First-principles data

With HSE06 hybrid DFT, we obtain for the (110) surface of SrCaO2 [P4/mmm] (22.3 Å film) (remark: doubtful: two programs disagree under PBEsol) a computed direct band gap of 3.674 eV.
Calculations on Hg-site In (site 4 of 4) in ordered HgS0.25Te0.75 [No. 160] (1/16 substitution) with MS0 (remark: doubtful: it includes the strain energy of another functional's geometry) yield a substitutional energy of -0.2 eV.
Calculations on In-site Cd in TlCu2InCl6 [No. 148] (1/4 substitution) with HSE06 hybrid DFT (remark: doubtful: the run may have ended in a false, metastable or unconverged electronic or spin state) yield a computed largest spacing between adjacent energy levels near the Fermi level of 2.599 eV, a computed energy gap between occupied and unoccupied states of 0.000 eV and a maximum spin magnetic moment on a single atom of 0.123 μ_B.
With DD-RSH-CAM, we obtain for pyrite-type SnO2 [Pa-3] a computed largest spacing between adjacent energy levels near the Fermi level of 3.608 eV and a computed energy gap between occupied and unoccupied states of 3.608 eV. Experiment gives SnO2 (P42/mnm) a band gap of 3.6 eV (300 K, optical).
With r2SCAN meta-GGA, we obtain for the (110) surface of Sc6As2S [C2/m] (14.1 Å film) a mean nearest-neighbor separation of 2.623 Å, a vertical distance between the film's topmost and bottommost nuclei of 13.05 Å and a shortest interatomic contact of 2.475 Å.
Calculations on ferroelectric LiNbO3 with r2SCAN meta-GGA yield a lattice parameter a of 5.138 Å and a unit-cell edge length c of 13.88 Å. As measured, it has a = 5.152, c = 13.834 Å (powder XRD).
Calculations on a neutral vacancy on the N sublattice (site 2 of 3) in Ti8C3N4 [No. 12] (30-atom supercell) with DFT (PBEsol) yield a DOS within ~0.4 eV of E_F of 0.486 states/eV per atom.
Calculations on Hf2NbSe3Te3 [No. 1] with rVV10 yield a computed electronic band gap of 0.0 eV.
Calculations on Cs2ReFBr5 [No. 107] with r2SCAN meta-GGA (remark: not the ground state) yield a formation enthalpy of -1.6 eV atom⁻¹.
With DFT (PBEsol), we obtain for the (100) surface of Nb4CrN5 [I4/m] (6.9 Å film) (remark: doubtful: the result may have an error that comes from the set-up or the analysis) a maximum spin magnetic moment on a single atom of 2.622 μ_B.
Calculations on a neutral vacancy on the Mo sublattice (site 6 of 6) in HfVMo14 [No. 65] (32-atom supercell) with r2SCAN meta-GGA yield a DOS within ~0.4 eV of E_F of 0.611 states/eV per atom.
Calculations on Se-site Bi (site 3 of 4) in MgCd5Se4Te2 [No. 156] (1/12 substitution) with BLYP (remark: doubtful) yield a total magnetic moment per cell of 0.378 μ_B and a maximum spin magnetic moment on a single atom of 0.129 μ_B.